DFT results

Al6Ni (space group R-3); mTASK; DOS within ~0.2 eV of E_F 0.336 states/eV per atom
Pb2SeTe (space group C2/m), (010) surface, 4.4 Å film; DFT-HSE06; calculated minimum direct band gap 2.045 eV [experimental value: bulk PbSe0.5Te0.5 (alloy, Fm-3m): band gap 0.3 eV (300 K, optical gap)]
Al7Cu2NiPt2 (space group Cm), neutral vacancy on the copper sublattice (next to 5 Al and 3 Ni), 36-atom simulation cell; DFT-HSE06; DOS within ~0.4 eV of E_F 0.352 states/eV per atom
Ga2Mg6N (space group Fm-3m), (111) surface, 5.0 Å thick film; rev-vdW-DF2 (remark: doubtful: it includes the strain energy of another functional's geometry); surface energy per unit area 0.70 J m-2
HgCd4Se2Te3 (space group R3m), (010) surface, 9.0 Å thick film; HSEsol (remark: doubtful: it includes the strain energy of another functional's geometry); surface energy per unit area 0.26 J m-2
Ag3PSe4 (space group I-42m), Pb substituting for Ag (site 1 of 2), 1 in 12; DFT-HSE06; calculated largest gap near E_F 0.736 eV; calculated HOMO-LUMO gap 0.000 eV
NiNa2RbO2 (space group I4/mmm), (100) surface, 4.6 Å thick film; DFT-HSE06; total magnetic moment per atom 0.17 μ_B/atom
WCaO4 (space group I4_1/a), rhodium incorporated on the tungsten sublattice, doped with 25% rhodium; AK13; cell spin magnetic moment 1 Bohr magnetons; largest atomic spin magnetic moment 0.392 Bohr magnetons